Compound; Space group; Case; Method; Calculated band gap [eV]; experimental value
Sb3InSe2Te4; -; sheet, -0.75% uniaxial strain in its plane, at right angles to a shortest lattice vector; DFT-LDA; 0.46; -
ordered WS0.5Se1.5; P-6m2, hexagonal; ordered P-6m2 structure with 15% unlike-atom pairs; HSE06@PBE; 1.14; -
ZnCuO2; P4mm, tetragonal; -; rVV10; 0.00; -
MoSeTe; -; sheet, +2.4% uniaxial strain in its plane, at right angles to a shortest lattice vector; GGA-PBE; 1.08; -
hexagonal K3Sb; -; biaxially strained by +2% in the (0001) plane, cell otherwise fixed; HSE06@PBE; 0.90; K3Sb (hexagonal, Na3As type, P63/mmc): band gap = 1.1 eV (n-type)
SiPb; Pm-3m, cubic; -; GGA-PBEsol; 0.00; -
HfPbO3; P4mm, tetragonal; -; PBE+U; 2.27; HfPbO3 (perovskite, Pbam): band gap = 3.4 eV (optical measurement)
Pt3HfSe8; -; atomically thin sheet, ε_biax = +2.4% in plane; GFN1-xTB (tight binding); 0.72; -